* TlCu₃S₂ [P-3m1]: HSEsol calculated smallest direct band-gap energy E_g,dir 1.73 eV, ρ 5.57 g cm⁻³, E_compound − E_competing phases 37 meV per atom
* Cu2Sb-type diiron arsenide: DFT (r2SCAN) ρ 7.94 g cm⁻³, cohesive energy (E_coh) 3.98 eV/atom
* RbNdTe₄ [P4/nbm]: DFT (r2SCAN) V/N 37.4 Å³/atom [expt.: volume 36.10 Å³/atom (diffraction)]
* barium metasilicate [Cmc2₁]: PBE0 calculated band-gap energy 6.50 eV
* cubic perovskite AgMgF₃ [Pm-3m]: DFT (r2SCAN) ρ 5.25 g cm⁻³, E_compound − E_competing phases 15 meV per atom, cohesive energy (E_coh) 4.20 eV/atom
* Np3Te4 [I-43d]: r2SCAN+rVV10 calculated band-gap energy 0.00 eV
* BaMnRuP2 [P4/mmm]: DFT (r2SCAN) heat of formation -1.06 eV/atom
* Fe3Ti5O12 [P1]: r2SCAN+U ρ 4.67 g cm⁻³
* Cr₂Si₅O₁₂ [C222]: r2SCAN+U ρ 2.69 g cm⁻³, E_compound − E_competing phases 72 meV per atom
* MnNi₃H₂ [P4/mmm]: DFT (r2SCAN) ρ 7.84 g cm⁻³, cohesive energy (E_coh) 3.75 eV/atom, total density of states (TDOS) at E_F 0.278 per eV per atom
* BaTa2O6 [P-31m]: hybrid DFT (HSE06) calculated band-gap energy 5.96 eV [expt.: BaTa2O6 (orthorhombic): band gap 4.1 eV]
* NSCl₃ [P2₁/m]: rev-vdW-DF2 V/N 24.7 Å³/atom